UNi2Si2 (space group P4/nmm) was studied in GGA-PBEsol, where its aggregate shear-wave velocity V_S equals 2.695 km s⁻¹ and its Debye temperature from elastic wave velocities equals 370.6 K. Within r²SCAN, tetragonal LaY₃Ag₄O₄ (space group I4mm, no. 107) (+2% biaxial strain parallel to (100), zero out-of-plane strain) is found to have a mean nearest-neighbour (NN) spacing of 2.460 Å, a minimum first-shell distance around Y of 2.230 Å and a d_max from Y to its first coordination shell of 2.238 Å. orthorhombic ZnHfO₃ (space group Amm2, no. 38) was studied in RPA@r²SCAN (remark: doubtful: it includes the strain energy of another functional's geometry), where its ΔH_f equals -2.54 eV atom⁻¹. Within LDA, rhombohedral Sn₄S₆SeTe (space group R3m, no. 160) (remark: doubtful: the gap is so narrow that the bands may be inverted) is found to have a conduction-band effective mass of 0.41 m0. Within GGA-PBEsol, Pd3Ge (space group Pmmn) is found to have a reflectance (589 nm) of 57.55 %, a RI at 589 nm of 2.550, an Im(ñ) at 589 nm of 3.380, a RI at 193 nm of 1.655 and an Im(ñ) at 193 nm of 1.838. As measured, unstrained NiMnSb (F-43m) has an ordered moment of 3.85 μB (for Mn, XMCD sum rules). Within r²SCAN, half-Heusler NiMnSb (space group F4̄3m, no. 216) (+2.25% biaxial strain parallel to (001), zero out-of-plane strain) is found to have an electronic density of states near the Fermi level (within about 0.2 eV) of 0.295 states/eV per atom, a mean magnitude of the group velocity on the Fermi surface of 7.635 10⁵ m/s, a spin polarisation in the vicinity of the Fermi level of 54.08 % and a highest spin magnetic moment among all atomic sites of 3.960 μB. Within EV93, tetragonal GdNi₂P₂ (space group I4/mmm, no. 139) (-1.6% axial strain in the [100] direction) is found to have a net magnetization of 1.39 μ_B/atom. TiTaCo5Pt (space group Pmm2) was studied in BLYP, where its ΔH_f equals -0.34 eV atom⁻¹. Within PBEsol+D3(BJ), ZnIn2S2TeSe (space group P1) is found to have a conduction-band effective mass of 0.13 m0. cotunnite (lead(II) chloride) (strained +2.25% in shear between [010] and [100]) was studied in mTASK, where its hole effective mass m_h* harmonically averaged over directions equals 2.051 m0. Within HSE, tetragonal Au₂CuGa (space group P4/mmm, no. 123) is found to have a ΔH_f of -0.14 eV atom⁻¹. When unstrained As2O3 (phase not stated) is measured, the refractive index is 1.755 (at 589 nm, 3-coordinate polymorph). rhombohedral arsenic(III) oxide (space group R3m, no. 160) (-3% axial strain in the [11̄00] direction) was studied in HSE06+BSE, where its ground-state direct-exciton binding energy equals 0.730 eV, its lowest bright exciton energy equals 4.072 eV and its refractive index n at 589 nm with electron-hole interaction equals 2.005. Within HSE, Sr2Ni3ZnGe4 (space group P-4m2) is found to have a ΔH_f of -0.44 eV atom⁻¹. cubic tungsten carbide (space group P2₁3, no. 198) was studied in BEEF-vdW, where its reflectance (589 nm) equals 53.80 %, its RI at 589 nm equals 3.191, its Im(ñ) at 589 nm equals 3.173, its RI at 193 nm equals 2.284 and its Im(ñ) at 193 nm equals 3.147. Within GGA-PBEsol, rhombohedral Cu₅InF₈ (space group R3̄m, no. 166) is found to have a ΔH_f of -1.21 eV atom⁻¹. Within r²SCAN+SOC, hexagonal MnNi₆Ga (space group P6̄m2, no. 187) is found to have a net magnetization of 0.83 μ_B/atom. triclinic Sr₄As₂ClBr (space group P1̄, no. 2) was studied in OFR2, where its conduction-band effective mass equals 0.41 m0. cubic lithium persulfide (space group F4̄3m, no. 216) was studied in PET-OMat-S (machine-learned potential), where its volume equals 21.2 A^3/atom. Ti6CSe2 (space group C2/m) was studied in LDA, where its electronic density of states near the Fermi level (within about 0.2 eV) equals 0.744 states/eV per atom. MgHg5SeTe5 (space group P3m1) (-2.25% uniaxial strain along [1-100], other dimensions held) was studied in r²SCAN, where its RI at 193 nm equals 1.708 and its Im(ñ) at 193 nm equals 2.122. Within r²SCAN, trigonal Ba₃SrNb₂O₉ (space group P3̄m1, no. 164) (strained +4.5% in shear between [0001] and [112̄0]) (remark: doubtful) is found to have a hole effective mass m_h* harmonically averaged over directions of 2.114 m0. Ti3NbW2Ag2 (space group Pmm2) (at 3 GPa) was studied in HSE12, where its electronic density of states near the Fermi level (within about 0.2 eV) equals 0.700 states/eV per atom. Within PBEsol+DMFT, trigonal HfNbPtS₆ (space group P3m1, no. 156) is found to have a long-time d-shell moment in the paramagnet (maximum over sites) of 0.226 μB, a max. d-shell μ_inst of 1.681 μB and a quasiparticle mass renormalization of 1.158. Pu2SOCl2 (space group P-4m2) was studied in GGA-PBEsol, where its highest spin magnetic moment among all atomic sites equals 4.644 μB.